platinum palladium nickel silicide Pt₂PdNiSi₄ in Pm
functional: DFT (LDA)
lattice constant a: 5.418 Å
b lattice parameter: 3.501 Å
lattice constant c: 5.853 Å
crystal density: 9.986 g/cc
mean NN distance: 2.358 Å
lattice parameter β (conventional cell): 90.22 degrees

GeS, two-dimensional (2D) nanosheet, both in-plane lattice constants changed by +1.5%
functional: DFT-PBE
lowest zone-centre optic mode frequency (negative when imaginary): 88.98 cm⁻¹

gold aluminum sulfide AuAl₅S₈ in F4̄3m
functional: DFT-PBE
lowest zone-centre optic mode frequency (negative when imaginary): 66.75 cm⁻¹
birefringence (ne − no): 0.000

Na₂Cs₂OBr₂ in I4/mmm
functional: MACE-MPA-0 (machine-learned potential)
remark: doubtful: it includes the strain energy of another functional's geometry
E_form: -1.4 eV atom⁻¹

yttrium copper arsenide YCuAs₂ in P4/nmm
functional: SevenNet-0 (machine-learned potential)
volume: 19 A^3/atom
lab value: volume 18.67 Å³/atom (293 K, diffraction)

CuAu-ordered Ga₀.₅Al₀.₅N in P4̄m2, +1.5% uniaxial deformation along [001]
functional: DFT-PBE
lowest zone-centre optic mode frequency (negative when imaginary): 246.4 cm⁻¹
one-third of the trace of the high-frequency dielectric tensor: 5.244
long-wavelength index of refraction (isotropic average): 2.290
birefringence (ne − no): -0.002
lab value: Ga0.5Al0.5N (alloy, P63mc): electronic permittivity 4.4 (film, in the basal plane, infrared ellipsometry)

cesium niobium tungsten oxide CsNbWO₆ in Imma, (100)-plane biaxial strain: +3%
functional: DFT (LDA)
me*: 0.77 m_0

ordered Ge₁.₅Si₁.₅N₄ in R3̄m
functional: DFT-PBE
volume: 9 A^3/atom